Computed values

According to PBE+D3(BJ), Ga2Sb2SeTe5 [#8] has a heat of formation of -0.16 eV per atom.
According to PBEsol, rhodium dioxide [#225] (remark: doubtful) has a heat of formation of -0.66 eV per atom. When RhO2 (P42/mnm) is measured, the formation enthalpy is -244.9 kJ/mol (powder, 298.15 K, solid-state EMF cell).
According to PBE+U, MnV3O6F2 [#38] has a heat of formation of -2.55 eV per atom.
At the r2SCAN+rVV10 level, Pd3Au3Sn2 [#38] (remark: doubtful: it includes the strain energy of another functional's geometry) shows a heat of formation of -0.25 eV per atom.
At the MACE-MPA-0 (machine-learned potential) level, a two-dimensional structure of In4AlGaTe6 shows a heat of formation of -0.39 eV per atom.
According to LDA, WReSe4 [#187] (remark: doubtful: it includes the strain energy of another functional's geometry) has a heat of formation of -0.34 eV per atom.
At the PBEsol level, Mn5FeSn2 [Amm2] shows a heat of formation of 0.08 eV per atom.
At the PBE level, BaSnO2 [#160] shows a heat of formation of -1.81 eV per atom.